SCAN predicts that trigonal Al₂Ti₄CN [P3̄m1] has a near-Fermi-level density of states (DOS, window half-width ≈ 0.2 eV) of 0.434 states/eV per atom.
GGA-PBEsol predicts that PbGa2H2 [P-3m1] has a volume of 15.0 Å³ per atom.
LDA predicts that monoclinic Mo₂Nb₂Hf₂C₅ [Cm] (+1.6% biaxial strain in the (001) plane, other dimensions held) has a near-Fermi-level density of states (DOS, window half-width ≈ 0.4 eV) of 0.361 states/eV per atom.
PET-OMat-S (machine-learned potential) gives monoclinic ordered Sn₀.₄Ge₀.₆S [C2/m] a wavenumber of the lowest-lying optical phonon at the Brillouin zone centre (negative if imaginary) of -95.16 cm-1.
SCAN predicts that rhombohedral Fe₂BiAlO₆ [R3] (+1.5% uniaxial strain along [0001], other dimensions held) has a total magnetic moment per atom of 0.00 μB/atom.
AM05 predicts that rhombohedral TiHfPb₂O₆ [R3m] (remark: doubtful: it includes the strain energy of another functional's geometry) has a total energy with respect to the P4/mmm structure of -27.02 meV per atom.
PBE+D3(BJ) gives rhombohedral ordered As₂S₁.₅Te₁.₅ [R3m] a volume of 23.2 Å³ per atom.
LDA predicts that Sn2BiTaO6 [Pmm2] has a volume of 15.8 Å³ per atom.
PET-OMat-S (machine-learned potential) gives B2 AgCd a Hill-averaged shear modulus G_H of 16.35 GPa, a modulus of elasticity (Hill average) of 45.56 GPa, an elastic modulus C11 of 74.99 GPa, an elastic modulus C12 of 69.47 GPa, an elastic modulus C44 of 42.18 GPa and a VRH Poisson's ratio of 0.394.
GGA-PBE predicts that trigonal Zn₂CdS₃ [P3m1] (+0.8% biaxial strain in the (0001) plane) has a computed bandgap energy of 1.51 eV.
LDA gives Co2MoVSb4 [P-6m2] a near-Fermi-level density of states (DOS, window half-width ≈ 0.2 eV) of 0.677 states/eV per atom.
GGA-PBEsol predicts that InGaN2 [P-4m2] (+4.5% uniaxial strain along [001], other dimensions held) (remark: doubtful: the gap is so narrow that the bands may be crossed or inverted) has a computed bandgap energy of 0.04 eV. Experimentally, In0.5Ga0.5N (alloy, wurtzite, P63mc) has a band gap of 1.75 eV (film, 295 K, optical absorption).
rigid-ion Morse (force field) gives orthorhombic strontium stannate [Imma] a volume of 13.4 Å³ per atom. Experimentally, SrSnO3 (Pnma) has a volume of 13.07 Å³/atom (diffraction).
GGA-PBEsol predicts that hcp iridium [P6₃/mmc] (-1% biaxial strain in the (0001) plane) has a near-Fermi-level density of states (DOS, window half-width ≈ 0.2 eV) of 1.114 states/eV per atom, an E_strain of 6.213 meV per atom and a ⟨σ_∥⟩ (tension positive) of -7.073 GPa.
GGA-PBEsol gives monoclinic Al₂Ga₂P₃Sb [Pm] a formation energy from the elements of -0.36 eV/atom.
WC gives hexagonal Co₆ZrGe₆ [P6/mmm] (+1.6% biaxial strain in the (11-20) plane, other dimensions held) a near-Fermi-level density of states (DOS, window half-width ≈ 0.4 eV) of 0.822 states/eV per atom, an E_strain of 9.413 meV per atom and a ⟨σ_∥⟩ (tension positive) of 6.793 GPa.
GGA-PBEsol predicts that MnZnTe2 [P-4m2] (-0.75% biaxial strain in the (001) plane) has a volume of 28.3 Å³ per atom.
LDA predicts that K4BeAs2 [R-3m] has a volume of 31.5 Å³ per atom. In experiments on it, the volume is 34.33 Å³/atom (diffraction).
GGA-PBEsol gives Li2PbNb2O7 [I4/mmm] a volume of 11.7 Å³ per atom.
RPBE gives hexagonal PdMn [P6̄m2] (remark: not the ground state) a total magnetic moment per atom of 2.20 μB/atom.
MACE-MPA-0 (machine-learned potential) gives orthorhombic ordered NiGe₀.₂₅Si₀.₇₅ [Amm2] (+0.75% biaxial strain in the (001) plane) an E_strain of 1.128 meV per atom and a ⟨σ_∥⟩ (tension positive) of 1.993 GPa.
PBE+D3(BJ) gives 2H-WSe2 [P63/mmc] (+1.5% shear strain between [1-100] and [0001]) (remark: without LO-TO splitting) a maximum zone-center phonon frequency (no LO-TO splitting) of 306 cm-1. Measurements on unstrained WSe2 (P63/mmc) find a highest zone-centre phonon of 310 cm⁻¹ (resonant Raman scattering).
revTPSS predicts that cubic InNiPdMn [F4̄3m] has a total magnetic moment per atom of 1.07 μB/atom.
HSE06 gives SnSi2O6 [C2] a computed bandgap energy of 5.07 eV.
GGA-PBEsol predicts that stishovite (silica) has a one-third of the trace of the high-frequency dielectric tensor of 3.511. As measured, SiO2 (phase not stated) has an electronic permittivity of 2.37.
GGA-PBEsol predicts that Ga3As2Sb [I-4m2] has an elastic modulus C44 of 45.59 GPa, a VRH Poisson's ratio of 0.249, an empirical Vickers hardness estimate of 5.532 GPa, an isotropic aggregate V_P of 4.502 km/s, a speed of sound (shear waves, polycrystal) of 2.603 km/s and a Debye temperature from elastic wave velocities of 295.8 K.
r²SCAN predicts that tetragonal aluminum phosphate [I4̄] has a formation energy from the elements of -2.92 eV/atom. In the lab, AlPO4 (P3221) shows a formation enthalpy of -1734 kJ/mol (298.15 K, HF solution calorimetry of Juza et al.).
SevenNet-l3i5 (machine-learned potential) gives Pd3Bi2O2 [R-3m] a formation energy from the elements of -0.24 eV/atom.
PBE+U gives rhombohedral ZnBeS₂ [R3m] (+3% biaxial strain in the (0001) plane) an electron effective mass m* of 0.23 m0.
PBE+D3(BJ) predicts that Nb2Mo2SSe7 [P3m1] (-0.5% biaxial strain in the (0001) plane) has a near-Fermi-level density of states (DOS, window half-width ≈ 0.4 eV) of 0.388 states/eV per atom, an E_strain of 0.758 meV per atom and a ⟨σ_∥⟩ (tension positive) of -1.059 GPa.
MACE-MPA-0+D3(BJ) (machine-learned potential) gives orthorhombic Zn₃HgS₂Se₂ [Amm2] (+2% biaxial strain in the (010) plane, other dimensions held) an E_strain of 7.978 meV per atom and a ⟨σ_∥⟩ (tension positive) of 2.685 GPa.
GGA-PBEsol gives monoclinic InGaO3 [C2/m] (+3% biaxial strain in the (001) plane, other dimensions held) a computed bandgap energy of 1.12 eV. When unstrained InGaO3 (β-Ga2O3 type, C2/m) is measured, the band gap is 3.3 eV (approximate).